| formula | symmetry | case | functional | remark | formation enthalpy [eV/atom] | observed |
|---|---|---|---|---|---|---|
| LuPtSn | P-62m | - | LAK | doubtful: it includes the strain energy of another functional's geometry | -1.1 | - |
| NbW₂CN₂ | P6̄m2 | - | DFT (LDA) | - | -0.9 | - |
| Rh3Si2 | P-3m1 | - | DFT-PBEsol | - | -0.8 | - |
| CsH2PO4 | P21/m | - | MACE-MPA-0+D3(BJ) (machine-learned potential) | - | -2.1 | formation enthalpy = -374 kcal/mol (298 K) |
| NiCu₄ | C2/m | - | DFT (LDA) | - | 0.0 | - |
| Cd₈Te₃SSe₄ | R3m | - | PET-OMat-S (machine-learned potential) | - | -0.5 | - |
| Te2MoO9 | P-3m1 | - | DFT-PBEsol | - | -1.2 | - |
| rutile GeO₂ | - | - | revTPSS | doubtful: it includes the strain energy of another functional's geometry | -1.7 | formation enthalpy = -580.1 kJ/mol (298.15 K) |
| PdTa₂S₅Se | Cm | 2D form, layer number N = 1 | DFT (LDA) | - | -1.0 | - |
| Cd3S2Se | P-3m1 | - | DFT-PBEsol | - | -0.5 | - |
| BaSrNbTiO₆ | P4/nmm | - | DFT-PBE | doubtful: it includes the strain energy of another functional's geometry | -3.1 | - |
| Sc6AlInN8 | P2/m | - | DFT-PBE | - | -1.5 | - |
| LaGd₃Pt₄Bi₄ | P4̄3m | - | DFT-PBE | - | -1.0 | - |
| WMoO₄ | Cm | - | DFT-PBE | doubtful: it includes the strain energy of another functional's geometry | -1.9 | - |
| δ′-NbN | P63/mmc | - | DFT-PBE | - | -1.2 | NbN (phase not stated): formation enthalpy = -59 kcal/mol (298 K) |
| Hf3Zr2S9Se | Cm | sheet, 1 layer | DFT (LDA) | doubtful: it includes the strain energy of another functional's geometry | -1.7 | - |
| L12 Ni₃Fe | - | - | PET-OMat-S (machine-learned potential) | - | -0.1 | - |
| YCl | R3̄m | 2D form, layer number N = 1 | PBE+D3(BJ) | - | -1.5 | - |
| In₂GaPAs₂ | P3m1 | - | PET-OMat-S (machine-learned potential) | - | -0.2 | - |
| PdNi | R3̄m | - | PET-OMat-S (machine-learned potential) | - | 0.1 | - |
| InAl₇N₄P₄ | Cm | - | DFT-r2SCAN | - | -0.8 | - |
| GaN | - | - | PBE+D4 | doubtful: it includes the strain energy of another functional's geometry | -0.6 | formation enthalpy = -100 kJ/mol |
| Pt3PdGeSi3 | Pm | - | DFT-PBEsol | - | -0.7 | - |
| AlIn₂GaAs₄ | P4̄2m | - | DFT-r2SCAN | - | -0.4 | - |